DFT results

Calculations on cubic ScPb2TaO6 (Fm-3m) with DFT (LDA) yield a computed lowest direct bandgap of 2.526 eV.
With CHGNet 0.3.0 (machine-learned potential), we obtain for α-WC (on the lattice of WN) an elastic constant C44 of 48.05 GPa, a polycrystalline Poisson's ratio ν (Hill average) of 0.385, a longitudinal sound speed in the polycrystalline material of 5.508 km s⁻¹, a transverse sound velocity vt of the polycrystalline aggregate of 2.382 km s⁻¹ and a Debye temperature from elastic constants of 367.0 K. In the lab, unstrained WC (P-6m2) shows a C44 of 328 GPa (single crystal), a longitudinal speed of sound of 7.18 km/s (ceramic, 98.5% dense, sound velocity measurement), a transverse speed of sound of 3980 m/s and a Debye temperature of 617 K (from elastic constants, per gram-atom basis, average or preferred value). In the lab, unstrained WC (hexagonal, P-6m2) shows a Poisson's ratio of 0.22.
Calculations on hexagonal-diamond Ge (+1% uniaxial strain along [11-20]) with revPBE yield an E_strained − E_unstrained of 0.694 meV atom⁻¹ and a uniaxial normal stress (compression negative) of 0.972 GPa.
Calculations on SnO2 (P3221) with DFT-r2SCAN yield a minimum optical phonon frequency ω_min at the Γ point (imaginary modes negative) of 100.6 1/cm.
With PET-OMAD-S (machine-learned potential), we obtain for Ge3Sn (P21/m) (+1.6% biaxial strain in the (001) plane) an atomic volume of 26.2 Å³/atom.
With DFT-PBEsol, we obtain for BaPbSn2O6 (Amm2) (+3% biaxial strain in the (001) plane) a computed lowest direct bandgap of 0.813 eV.
Calculations on norsethite BaMgC2O6 (R-3c) (at 16 GPa) with DFT-PBE yield an atomic volume of 10.7 Å³/atom. Experimentally, BaMgC2O6 (R32) at ambient pressure has a volume of 12.19 Å³/atom (diffraction).
With DFT-r2SCAN, we obtain for Ba3PbHf2O9 (P4/mmm) an atomic volume of 14.9 Å³/atom.